Computed values

When SrZrPd₄As₂ (R3̄m, no. 166) (under 2 GPa) is calculated with PBEsol, the lattice constant a is 4.497 Å, the lattice constant c is 24.95 Å, the density is 8.600 g/cm³, the mean distance to the nearest neighbour is 2.671 Å and the mean distance from the Sr site to its 14 nearest neighbours is 3.249 Å.

When K₂CuLaCl₆ (Fm3̄m, no. 225) (under 8 GPa) is calculated with PBEsol, the lattice constant a is 9.832 Å, the density is 3.448 g/cm³, the mean distance to the nearest neighbour is 2.570 Å, the shortest distance from Cu to its first shell of neighbours is 2.305 Å, the longest distance from Cu to its first shell of neighbours is 2.305 Å and the change in volume is -14.99 %.

When MnCoNi₆ (P4/mmm, no. 123) is calculated with PBEsol, the lattice constant a is 3.484 Å, the lattice constant c is 7.007 Å, the density is 9.097 g/cm³, the mean distance to the nearest neighbour is 2.448 Å, the shortest distance from Ni to its first shell of neighbours is 2.443 Å and the longest distance from Ni to its first shell of neighbours is 2.499 Å.

When MgCdSn₂O₆ (R3, no. 146) is calculated with PBE, the lattice constant a is 5.450 Å, the lattice constant c is 14.63 Å, the density is 6.221 g/cm³ and the mean distance to the nearest neighbour is 2.091 Å.

When Cu₃Au₅ (I4/mmm, no. 139) (uniaxially strained by -1.6% along [110]) is calculated with PBEsol, the lattice constant a is 5.586 Å, the lattice constant c is 7.700 Å, the density is 16.25 g/cm³, the mean distance to the nearest neighbour is 2.744 Å, the shortest distance from Cu to its first shell of neighbours is 2.744 Å and the longest distance from Cu to its first shell of neighbours is 2.793 Å.

When Ni₄In₃Al₃ (P2/m, no. 10) (uniaxially strained by +1.2% along [100]) is calculated with PBE, the lattice constant a is 5.234 Å, the lattice constant b is 4.188 Å, the lattice constant c is 7.368 Å, the density is 6.788 g/cm³, the mean distance to the nearest neighbour is 2.484 Å and the shortest distance from Ni to its first shell of neighbours is 2.406 Å.

We ran PBEsol on Sn₄Ge₃Si₅ (Cm, no. 8) (under 2 GPa) and found that its lattice constant a is 10.03 Å, its lattice constant b is 4.100 Å, its lattice constant c is 15.86 Å, its density is 4.471 g/cm³, its mean distance to the nearest neighbour is 2.445 Å and its shortest distance from Si to its first shell of neighbours is 2.390 Å.

We ran PBEsol on Mn₂Fe₃ (Fmmm, no. 69) ((001)-plane biaxial strain: -1.2%) and found that its lattice constant a is 2.726 Å, its lattice constant b is 3.854 Å, its lattice constant c is 20.02 Å, its density is 8.761 g/cm³, its mean distance to the nearest neighbour is 2.360 Å and its shortest distance from Fe to its first shell of neighbours is 2.360 Å.

When MgCdSSe (R3m, no. 160) (uniaxially strained by -1.2% along [0001]) is calculated with PBEsol, the lattice constant a is 4.179 Å, the lattice constant c is 20.03 Å, the density is 4.074 g/cm³, the mean distance to the nearest neighbour is 2.488 Å, the shortest distance from S to its first shell of neighbours is 2.431 Å and the longest distance from S to its first shell of neighbours is 2.540 Å.

We ran PBEsol on Li₂CuAlAs₂ (R3m, no. 160) (under 2.5 GPa) and found that its lattice constant a is 4.071 Å, its lattice constant c is 20.04 Å, its density is 4.404 g/cm³, its mean distance to the nearest neighbour is 2.414 Å, its shortest distance from Li to its first shell of neighbours is 2.330 Å and its longest distance from Li to its first shell of neighbours is 2.947 Å.

When Sr2ZrTiO6 (Pmm2) is calculated with PBEsol, the lattice constant a is 4.009 Å, the lattice constant b is 7.954 Å, the lattice constant c is 4.106 Å, the density is 5.204 g/cm³ and the mean distance to the nearest neighbour is 2.079 Å.

When Ca₅Cr₅O₁₄ (P3̄m1, no. 164) is calculated with PBE+U, the lattice constant a is 5.571 Å and the lattice constant c is 11.31 Å.

When NaPbFe₂F₉ (C2/c, no. 15) is calculated with PBE+U, the lattice constant a is 7.399 Å, the lattice constant b is 12.63 Å, the lattice constant c is 7.740 Å and the β of the conventional cell is 93.10 °. As measured, it has a = 7.308, b = 12.559, c = 7.64 Å (X-ray powder diffraction, on the paper's own axes).

We ran PBE on magnesium metatitanate (I4/mcm, no. 140) and found that its lattice constant a is 5.315 Å, its lattice constant c is 7.538 Å, its density is 3.748 g/cm³, its mean distance to the nearest neighbour is 1.999 Å, its shortest distance from O to its first shell of neighbours is 1.885 Å and its longest distance from O to its first shell of neighbours is 1.978 Å. When MgTiO3 (geikielite, R-3) is measured, the density is 3.976 g/cm³ (single crystal, natural mineral, may contain a little Fe, specific gravity).

When Ta3W4Ag (Pm) (at 15 GPa) is calculated with PBE, the lattice constant a is 2.712 Å, the lattice constant b is 4.557 Å, the lattice constant c is 10.44 Å, the density is 17.92 g/cm³, the mean distance to the nearest neighbour is 2.703 Å and the shortest distance from Ta to its first shell of neighbours is 2.712 Å.

We ran PBE on LiAg₃Ir₂O₆ (C2/m, no. 12) (uniaxially strained by -2% along [010]) and found that its lattice constant a is 5.390 Å, its lattice constant b is 9.067 Å, its lattice constant c is 6.627 Å, its density is 8.651 g/cm³, its mean distance to the nearest neighbour is 2.057 Å and its shortest distance from Ag to its first shell of neighbours is 2.125 Å. Measurements on LiAg3Ir2O6 (C2/m) find a = 5.275, b = 9.137, c = 6.483 Å (powder XRD, on the paper's own axes).

When Ga3AlP4 (R3m) is calculated with PBEsol, the lattice constant a is 3.851 Å, the lattice constant c is 37.72 Å, the density is 3.703 g/cm³, the mean distance to the nearest neighbour is 2.356 Å, the shortest distance from P to its first shell of neighbours is 2.353 Å and the longest distance from P to its first shell of neighbours is 2.367 Å.

When SnSi₂Ge₃ (I4̄m2, no. 119) ((001)-plane biaxial strain: +1.5%) is calculated with PBEsol, the lattice constant a is 4.105 Å, the lattice constant c is 16.99 Å, the density is 4.557 g/cm³, the mean distance to the nearest neighbour is 2.466 Å, the shortest distance from Si to its first shell of neighbours is 2.437 Å and the longest distance from Si to its first shell of neighbours is 2.447 Å.

When HfZr₂TiO₈ (P4̄2m, no. 111) (under 5 GPa) is calculated with PBEsol, the lattice constant a is 5.003 Å, the lattice constant c is 5.014 Å, the density is 7.102 g/cm³, the mean distance to the nearest neighbour is 1.984 Å, the shortest distance from Zr to its first shell of neighbours is 2.071 Å and the longest distance from Zr to its first shell of neighbours is 2.302 Å.

When HfZrTiN₃ (Imm2, no. 44) is calculated with PBEsol, the lattice constant a is 3.135 Å, the lattice constant b is 4.442 Å, the lattice constant c is 9.396 Å, the density is 9.126 g/cm³, the mean distance to the nearest neighbour is 2.188 Å and the shortest distance from N to its first shell of neighbours is 2.177 Å.

When spinel MgRh2O4 (Fd-3m) (-1% biaxial strain in the (111) plane) is calculated with PBEsol, the lattice constant a is 8.499 Å, the density is 6.367 g/cm³, the mean distance to the nearest neighbour is 2.008 Å, the shortest distance from Mg to its first shell of neighbours is 1.993 Å, the longest distance from Mg to its first shell of neighbours is 2.006 Å and the strain normal to the (111) plane is 1.103 %. Experimentally, unstrained MgRh2O4 (spinel, Fd-3m) has a = 8.527 Å.

When ZrTiSiGe (Pmmm, no. 47) is calculated with r2SCAN, the lattice constant a is 3.792 Å, the lattice constant b is 3.803 Å, the lattice constant c is 4.749 Å, the density is 5.815 g/cm³, the mean distance to the nearest neighbour is 2.685 Å and the shortest distance from Ti to its first shell of neighbours is 2.685 Å.

We ran PBEsol on Ga₂AlBN₄ (P3m1, no. 156) (under 2 GPa) and found that its lattice constant a is 3.010 Å, its lattice constant c is 9.885 Å, its density is 4.994 g/cm³, its mean distance to the nearest neighbour is 1.774 Å, its shortest distance from Al to its first shell of neighbours is 1.860 Å and its longest distance from Al to its first shell of neighbours is 1.861 Å.

We ran PBE on In2GaAlO6 (P-6m2) (at 9 GPa) and found that its lattice constant a is 3.279 Å, its lattice constant c is 11.93 Å, its density is 6.314 g/cm³, its mean distance to the nearest neighbour is 1.953 Å, its shortest distance from O to its first shell of neighbours is 1.858 Å and its longest distance from O to its first shell of neighbours is 2.175 Å.